At the HSE12+SOC level, Cs3F2Br (space group P-3m1) (-4.5% biaxial strain in the (10-10) plane, other dimensions held) shows a calculated lowest direct bandgap of 5.983 eV.
According to r²SCAN, GaAl3P2As2 (space group Amm2) has a calculated lowest direct bandgap of 1.812 eV.
At the HSE03 level, Ga2Al3As5 (space group Cm) (-2.4% uniaxial strain along [100]) shows a calculated lowest direct bandgap of 1.901 eV, an energy relative to the unstrained structure of 5.563 meV atom⁻¹ and a uniaxial stress (+ tensile, − compressive) of -3.224 GPa.
At the HISS+SOC level, Zn3SSeTe (space group Cm) shows a calculated lowest direct bandgap of 2.417 eV and an orientationally averaged effective hole mass (harmonic average) of 0.305 m_e.
At the HSE06+D3 level, Te2P2Se (space group R-3m) (on the lattice of Te2As2Se) shows a calculated lowest direct bandgap of 0.911 eV.
Experimentally, unstrained Bi2Se2Te (alloy, R-3m) has a band gap of 0.25 eV (ARPES at 10-80 K). At the LDA (VWN) level, tetradymite-type Bi2Se2Te (ε_biax = -1.5% in the (0001) plane) shows a calculated lowest direct bandgap of 0.687 eV.
At the HSE06+D3(BJ) level, In4TeSe2S (space group Cm) (-1.5% biaxial strain in the (100) plane) shows a calculated lowest direct bandgap of 1.401 eV, an energy relative to the unstrained structure of 3.625 meV atom⁻¹ and an avg. in-plane stress (+ = tension) of -1.372 GPa.
At the DD-RSH-CAM level, BeHgZn2S4 (space group R3m) (+0.75% strain applied along the [1-100] axis) shows a calculated lowest direct bandgap of 2.465 eV.
According to DD-r2SCANH, SrCO3 (space group R3m) (ε_biax = -0.75% in the (11-20) plane) has a calculated lowest direct bandgap of 8.501 eV.
According to HSE06+D3, SbNS2Cl6 (space group Immm) (pressure: 1.5 GPa) has a calculated lowest direct bandgap of 2.734 eV.
According to vdW-DF-C09, NaLuPo2 (space group R-3m) has a calculated lowest direct bandgap of 1.637 eV.
According to GGA-PBEsol, FrRbTiCl6 (space group F-43m) (fixed FrCsTiCl6 cell) has a calculated lowest direct bandgap of 2.264 eV.
According to r2SCAN+rVV10, PbGeO4 (space group P-42_1m) (fixed SnGeO4 cell) has a calculated lowest direct bandgap of 0.915 eV.
At the GGA-PBEsol level, Cs2AgBr (space group P4/mmm) shows a calculated lowest direct bandgap of 1.469 eV.
According to M05-2X, NaAuBaTeSe (space group P2) (-0.8% strain applied along the [010] axis) has a calculated lowest direct bandgap of 5.408 eV.
Experiment gives unstrained CdGa2Se4 (I-4) a smallest direct gap of 2.5 eV (photoconductivity). According to HSE, defect chalcopyrite CdGa2Se4 (space group I-4) (on the lattice of MnGa2Se4) has a calculated lowest direct bandgap of 2.419 eV.